First-principles data

Task: estimate the PBEsol result for NSn [#225].
Answer: volume 14.1 Å³/atom

Task: estimate the PET-MAD-S 1.6 (machine-learned potential) result for MoNbTe3 [#11].
Answer: bulk modulus 59 GPa

Q: What does MACE-MPA-0 (machine-learned potential) give for CrFe3 [#12]?
A: The formation energy is 0.15 eV/atom.

Task: estimate the PBEsol result for Cr3Hf2N6Zr [#38] (sheared by +4.5% between the [010] and [100] axes).
Answer: density of states within about 0.4 eV of the Fermi level 0.344 states/eV per atom, spin polarisation near the Fermi level 7.19 %, largest spin moment on one atom 2.538 μB, energy relative to the unstrained cell 8.796 meV/atom and shear stress 6.201 GPa

Task: estimate the PBEsol result for Pb3Ge2Te5 [R-3m] (+1% biaxial strain in the (10-10) plane).
Answer: hole mass (harmonic mean over directions) 0.102 m_e, energy relative to the unstrained cell 1.529 meV/atom and mean in-plane stress, positive in tension 0.853 GPa

Task: estimate the PET-MAD-S 1.6 (machine-learned potential) result for ordered TlCl0.5Br0.5 [#123].
Answer: formation energy -1.14 eV/atom

In experiments on unstrained BaZn2Sn2 (P4/nmm), the volume is 24.92 Å³/atom (diffraction).
Q: What does PET-OMat-S (machine-learned potential) give for BaZn2Sn2 [P4/nmm] (+2% biaxial strain in the (001) plane)?
A: The volume is 27.0 Å³/atom.

Q: What does r2SCAN+rVV10 give for InB6N7 [Fmm2]?
A: The mean electron effective mass is 0.50 m_e.

Task: estimate the PBE result for BiF6Zn [#148] (ε_[0001] = +2.4%, uniaxial).
Answer: calculated band gap 0.00 eV

Q: What does PBE give for TaNbN2 [Cm] (-3% biaxial strain in the (010) plane)?
A: The density of states within about 0.4 eV of the Fermi level is 0.496 states/eV per atom.

As measured, unstrained CuGaO2 (rhombohedral delafossite, R-3m) has a highest zone-centre phonon of 729 cm⁻¹ (Raman spectroscopy).
Q: What does PBEsol give for CuGaO2 [P63/mmc] (on the lattice of CuInO2) (remark: without LO-TO splitting)?
A: The highest zone-center phonon frequency is 586 cm-1.

Q: What does B3PW91 give for HgCdS2 [P63mc] (+1.5% shear strain between [0001] and [11-20])?
A: The calculated smallest direct gap is 1.342 eV.

Q: What does RPBE give for ordered HfSe1.25Te0.75 [#8] (46% unlike-species pairs, Cm ordering) (remark: doubtful: it includes the strain energy of another functional's geometry)?
A: The formation energy is -1.07 eV/atom.

In experiments on unstrained MgW (P2/c), the volume is 32.58 Å³/atom (diffraction).
Task: estimate the PBEsol result for MgW [#65] (biaxially strained by +1.5% in the (001) plane).
Answer: volume 17.0 Å³/atom

Task: estimate the PBEsol result for LaMg2O6Sb [#148] (remark: doubtful).
Answer: lattice constant c 14.38 Å

Q: What does PBEsol give for GeMg2O6Sn [#146]?
A: The mean electron effective mass is 0.31 m_e.

Q: What does PBE give for Br2InP2V [#187] (ε_[1-100] = -3%, uniaxial)?
A: The density of states within about 0.2 eV of the Fermi level is 0.575 states/eV per atom.

Q: What does LDA give for MoTi [#12] ([001] axis strained by +2.25%, remaining dimensions unchanged)?
A: The density of states within about 0.2 eV of the Fermi level is 1.359 states/eV per atom, the energy relative to the unstrained cell is 4.633 meV/atom and the uniaxial stress, positive in tension is 5.218 GPa.

Q: What does SevenNet-l3i5 (machine-learned potential) give for AlLaO6Sc2 [#156] (remark: without LO-TO splitting)?
A: The highest zone-center phonon frequency is 574 cm-1.

Q: What does PBE+D3(BJ) give for MoNbSe3Te [#156]?
A: The volume is 21.5 Å³/atom.

Q: What does PBEsol give for AlN3ScY [#156]?
A: The shear modulus (Hill average) is 122.7 GPa, the Young's modulus (Hill average) is 306.4 GPa, the elastic constant C11 is 371.9 GPa, the elastic constant C12 is 131.2 GPa and the elastic constant C13 is 97.88 GPa.

Task: estimate the PBEsol result for AlCNbTi [#187] (biaxially strained by +1.6% in the (0001) plane).
Answer: calculated band gap 0.00 eV

Task: estimate the PBEsol result for InAlSb2 [P-4m2].
Answer: density 5.026 g/cm³, mean distance to the nearest neighbour 2.716 Å, lattice constant a 4.487 Å, lattice constant c 6.323 Å and shortest distance from In to another atom 2.805 Å

Q: What does PBE give for a two-dimensional crystal of MoSeTe (remark: doubtful)?
A: The ionization energy is 5.50 eV.

Task: estimate the RPBE result for TaNbC2 [P-6].
Answer: density of states within about 0.4 eV of the Fermi level 0.536 states/eV per atom

Experimentally, unstrained CaH2O2 (P-3m1) has a volume of 10.84 Å³/atom (83 K, diffraction).
Task: estimate the PBE+D3(BJ) result for portlandite (CaH2O2) (biaxially strained by +4.5% in the (0001) plane).
Answer: volume 11.3 Å³/atom

Task: estimate the PET-OMAD-S (machine-learned potential) result for MgGeN2 [R3m].
Answer: formation energy -0.49 eV/atom

Experimentally, Cs2RbYF6 (Fm-3m) has a volume of 22.29 Å³/atom (diffraction).
Task: estimate the PET-MAD-S 1.6 (machine-learned potential) result for Cs2RbYF6 [Fm-3m].
Answer: volume 22.3 Å³/atom

Task: estimate the PBE result for InO4V [#65].
Answer: calculated band gap 0.57 eV

Q: What does PET-MAD-S 1.6 (machine-learned potential) give for Li4AgF5 [R-3m]?
A: The bulk modulus is 74 GPa.

Q: What does HSE06@PBE give for Al2O6SnSr [#155]?
A: The calculated band gap is 2.21 eV.

Q: What does PET-MAD-S 1.6 (machine-learned potential) give for TiMoN2 [P-6m2] (P-6m2 order with 6% unlike pairs)?
A: The energy relative to the P-6m2 order with 12% unlike pairs is 5.547 meV/atom.